Computed values

With r²SCAN+rVV10, we obtain for MnOSe [Pnma] (at 600 K) a lattice thermal conductivity of 14 W/m·K, an isotopically pure lattice thermal conductivity of 14 W/m·K, a polycrystalline lattice thermal conductivity (100 nm grain size) of 8.5 W/m·K, a phonon thermal diffusivity D_ph of 5.4 mm²/s, an isochoric heat capacity Cv of 2.53 MJ/(m³ K) and a C_v-weighted anharmonic phonon linewidth as % of frequency of 1.9.
Calculations on rhombohedral Mn3NdBa4O12 [R-3m] (300 K) with r²SCAN+U (remark: metallic, and in good metals electrons carry most of the heat; the lattice part leaves out scattering by electrons, so may be too high) yield a lattice thermal conductivity of 1.2 W/m·K, an isotopically pure lattice thermal conductivity of 1.2 W/m·K, a polycrystalline lattice thermal conductivity (100 nm grain size) of 1.2 W/m·K, a phonon thermal diffusivity D_ph of 0.51 mm²/s, an isochoric heat capacity Cv of 2.36 MJ/(m³ K) and a C_v-weighted anharmonic phonon linewidth as % of frequency of 4.4.
With DFT-r2SCAN, we obtain for monoclinic In5CsS8 [C2/m] (300 K) a lattice thermal conductivity of 0.73 W/m·K, an isotopically pure lattice thermal conductivity of 0.74 W/m·K, a polycrystalline lattice thermal conductivity (100 nm grain size) of 0.69 W/m·K, a phonon thermal diffusivity D_ph of 0.46 mm²/s, an isochoric heat capacity Cv of 1.58 MJ/(m³ K) and a C_v-weighted anharmonic phonon linewidth as % of frequency of 7.2.
Calculations on sulvanite-type copper niobium sulfide (300 K) with DFT-r2SCAN yield a lattice thermal conductivity of 4.3 W/m·K, an isotopically pure lattice thermal conductivity of 4.3 W/m·K, a polycrystalline lattice thermal conductivity (100 nm grain size) of 2.5 W/m·K, a phonon thermal diffusivity D_ph of 2.3 mm²/s, an isochoric heat capacity Cv of 1.81 MJ/(m³ K) and a C_v-weighted anharmonic phonon linewidth as % of frequency of 2.4. In experiments on it, the thermal conductivity is 2.71 W/(m K) (polycrystal, 323 K, laser flash).
With DFT-r2SCAN, we obtain for tetragonal Ru2MgO6 [P42/mnm] (600 K) a lattice thermal conductivity of 9.1 W/m·K, an isotopically pure lattice thermal conductivity of 9.1 W/m·K, a polycrystalline lattice thermal conductivity (100 nm grain size) of 6.3 W/m·K, a phonon thermal diffusivity D_ph of 2.5 mm²/s, an isochoric heat capacity Cv of 3.57 MJ/(m³ K) and a C_v-weighted anharmonic phonon linewidth as % of frequency of 2.5.
Calculations on double perovskite RuLa2NaO6 (300 K) with DFT-r2SCAN yield a phononic part of the thermal conductivity for heat flow along the crystallographic a axis of 3.0 W/m·K, a κ_lat (b axis) of 2.8 W/m·K and a lattice thermal conductivity along [001] of 2.9 W/m·K.
Calculations on orthorhombic AlCuCa2O5 [Ima2] (600 K) with DFT-r2SCAN yield a lattice thermal conductivity of 2.5 W/m·K, an isotopically pure lattice thermal conductivity of 2.5 W/m·K, a polycrystalline lattice thermal conductivity (100 nm grain size) of 2.2 W/m·K, a phonon thermal diffusivity D_ph of 0.75 mm²/s, an isochoric heat capacity Cv of 3.31 MJ/(m³ K) and a C_v-weighted anharmonic phonon linewidth as % of frequency of 5.9.
Calculations on rock-salt titanium carbide (600 K) with DFT-r2SCAN (remark: metallic, and in good metals electrons carry most of the heat; by r2SCAN, their part is 63 W/(m K) at 300 K; the lattice part leaves out scattering by electrons, so may be too high) yield a lattice thermal conductivity of 34 W/m·K, an isotopically pure lattice thermal conductivity of 35 W/m·K, a polycrystalline lattice thermal conductivity (100 nm grain size) of 25 W/m·K, a phonon thermal diffusivity D_ph of 9.2 mm²/s, an isochoric heat capacity Cv of 3.68 MJ/(m³ K) and a C_v-weighted anharmonic phonon linewidth as % of frequency of 1.0.
With DFT-r2SCAN, we obtain for MgZnO2 [P3m1] (at 300 K) a lattice thermal conductivity of 46 W/m·K, an isotopically pure lattice thermal conductivity of 50 W/m·K, a polycrystalline lattice thermal conductivity (100 nm grain size) of 24 W/m·K, a phonon thermal diffusivity D_ph of 17 mm²/s, an isochoric heat capacity Cv of 2.68 MJ/(m³ K) and a C_v-weighted anharmonic phonon linewidth as % of frequency of 0.86.
Calculations on tetragonal BeLiAs [P4/nmm] (300 K) with DFT-r2SCAN yield a phononic part of the thermal conductivity for heat flow along the crystallographic a axis of 10 W/m·K, a κ_lat (b axis) of 10 W/m·K and a lattice thermal conductivity along [001] of 4.6 W/m·K.
Calculations on NiCoP4O12 [C2/c] (at 600 K) with r²SCAN+U yield a phononic part of the thermal conductivity for heat flow along the crystallographic a axis of 1.1 W/m·K, a κ_lat (b axis) of 1.3 W/m·K and a lattice thermal conductivity along [001] of 1.2 W/m·K.
Calculations on orthorhombic Tb2SrO4 [Pnma] (300 K) with DFT-r2SCAN yield a phononic part of the thermal conductivity for heat flow along the crystallographic a axis of 2.6 W/m·K, a κ_lat (b axis) of 6.8 W/m·K and a lattice thermal conductivity along [001] of 2.6 W/m·K.
With DFT-r2SCAN, we obtain for tetragonal MgTlRbF4 [I4mm] (300 K) a lattice thermal conductivity of 1.6 W/m·K, an isotopically pure lattice thermal conductivity of 1.6 W/m·K, a polycrystalline lattice thermal conductivity (100 nm grain size) of 1.4 W/m·K, a phonon thermal diffusivity D_ph of 0.69 mm²/s, an isochoric heat capacity Cv of 2.29 MJ/(m³ K) and a C_v-weighted anharmonic phonon linewidth as % of frequency of 6.1.
Calculations on monoclinic CdPb2O2Cl2 [C2/m] (300 K) with r²SCAN+rVV10 yield a phononic part of the thermal conductivity for heat flow along the crystallographic a axis of 1.9 W/m·K, a κ_lat (b axis) of 3.2 W/m·K and a lattice thermal conductivity along [001] of 1.4 W/m·K.
Calculations on Lu2Se3 [Fddd] (at 300 K) with r²SCAN+rVV10 yield a lattice thermal conductivity of 3.1 W/m·K, an isotopically pure lattice thermal conductivity of 3.1 W/m·K, a polycrystalline lattice thermal conductivity (100 nm grain size) of 1.7 W/m·K, a phonon thermal diffusivity D_ph of 2.0 mm²/s, an isochoric heat capacity Cv of 1.51 MJ/(m³ K) and a C_v-weighted anharmonic phonon linewidth as % of frequency of 1.0.
Calculations on orthorhombic SnCoMgO4 [Imma] (600 K) with r²SCAN+U yield a lattice thermal conductivity of 9.7 W/m·K, an isotopically pure lattice thermal conductivity of 9.8 W/m·K, a polycrystalline lattice thermal conductivity (100 nm grain size) of 5.7 W/m·K, a phonon thermal diffusivity D_ph of 2.9 mm²/s, an isochoric heat capacity Cv of 3.30 MJ/(m³ K) and a C_v-weighted anharmonic phonon linewidth as % of frequency of 2.6.